DFT results

DFT-PBE gives Ga4Sb2AsP (P-42m) a formation energy of -0.22 eV per atom.

DFT-PBEsol predicts that a SrGa<sub>4</sub>(100) slab (I4/mmm, no. 139) (d<sub>slab</sub> = 8.8 Å) (remark: doubtful) has a density of states within about 0.2 eV of the Fermi level of 0.379 states/eV per atom.

DFT-PBEsol gives a B20 nickel monosilicide(001) slab (d<sub>slab</sub> = 6.7 Å) a mean distance to the nearest neighbour of 2.298 Å, a distance between the film's outermost nuclei of 5.302 Å and a shortest distance between two atoms of 2.267 Å.

PBE0@PBE gives a nanosheet of boron nitride (BN) (P-6m2, no. 187) (3-layer stack) a computed band gap of 6.45 eV. As measured, BN (P-6m2) has an optical gap of 5.83 eV (film, 1 layer, UV-vis absorption).

DFT (LDA) predicts that an ordered Ge<sub>0.5</sub>Si<sub>0.5</sub>O<sub>2</sub>(100) slab (Pmn2<sub>1</sub>, no. 31) (d<sub>slab</sub> = 6.9 Å) has an ionization potential of 7.14 eV.

MACE-MPA-0 (machine-learned potential) predicts that a neutral Ti-on-Be antisite in BeTiB (P-6m2) (24-atom cell, from the pure elements) has a formation energy of 3.80 eV.

DFT-r2SCAN predicts that silver at the gold position (5-fold site) in ThAu<sub>2</sub>Al<sub>2</sub> (Cmme, no. 67) (on 1 of 12 sublattice sites) has a density of states within about 0.4 eV of the Fermi level of 0.377 states/eV per atom.

DFT (LDA) predicts that the (001) facet of iron monoboride (FeB) (Pnma, no. 62) (d<sub>slab</sub> = 4.0 Å) has a density of states within about 0.2 eV of the Fermi level of 0.380 states/eV per atom, a spin polarisation near the Fermi level of -42.77 % and a largest spin moment on one atom of 2.483 μB.